Computed values

| compound | symmetry | case | lab value | functional | average volume per atom [Å³/atom] |
|---|---|---|---|---|---|
| Mg6La4CdAg | Fmm2 | - | - | r2SCAN+SOC | 27.5 |
| B3PSb2 | P3m1 | - | - | LDA | 15.4 |
| NbCo4Al | F-43m | -1.5% axial strain in the [001] direction | - | PBEsol | 11.7 |
| Mg3RuNi2In3 | P-62m | - | - | r2SCAN+rVV10 | 16.9 |
| LaYInZn | F-43m | - | - | MS2 | 26.3 |
| CuCNS | P63mc | -1% biaxial strain in the (10-10) plane | unstrained CuCNS (Pbca): volume = 16.53 Å³/atom (diffraction) | MACE-MPA-0 (machine-learned potential) | 17.8 |
| Ti4IrAg | P4/mmm | - | - | HSE06 | 16.3 |
| ordered In0.6Ga0.2Al0.2Sb | Cm | - | - | PBEsol | 32.2 |
| Mg3Cd2HgS6 | P3m1 | - | - | r2SCAN | 24.1 |
| MgCdS2 | R3m | - | - | LDA | 23.2 |
| CaLaInSn | F-43m | - | - | BEEF-vdW | 30.6 |
| AgMg2AlTe4 | I-42m | 1.5 GPa | - | HSE06 | 31.2 |
| ordered In0.6Al0.4P0.4Sb0.6 | R3m | (0001) biaxial strain, ε = -3% | - | GAM | 29.0 |
| ordered Ta0.5Nb0.5SiC2 | P3m1 | - | - | TM | 12.1 |
| Ga3Al2BAs6 | P3m1 | - | - | PBEsol | 21.2 |
| Sc3ZrSn2 | P-4m2 | - | - | PBEsol | 22.9 |
| ordered Ba0.5Sr0.5InN | Imma | - | - | WC | 21.9 |
| Zr6C5 | C2/m | - | - | N12 | 13.7 |
| PdGe (palladium monogermanide) | P2_13 | - | PdGe (Pnma): volume = 15.75 Å³/atom (diffraction) | PET-OMAD-S (machine-learned potential) | 15.3 |
| GeSe2O8 | C2/m | - | - | rVV10 | 14.1 |
| CaAgAuIn | F-43m | - | - | PBEsol | 20.6 |
| MgNi2AuN | P4/mmm | - | - | r2SCAN+rVV10 | 11.9 |
| Al4SeS3H4 | P1 | - | - | r2SCAN+D3(BJ) | 19.5 |
| Cs2SI2Cl2Br2 | Fmmm | - | - | PBEsol | 33.4 |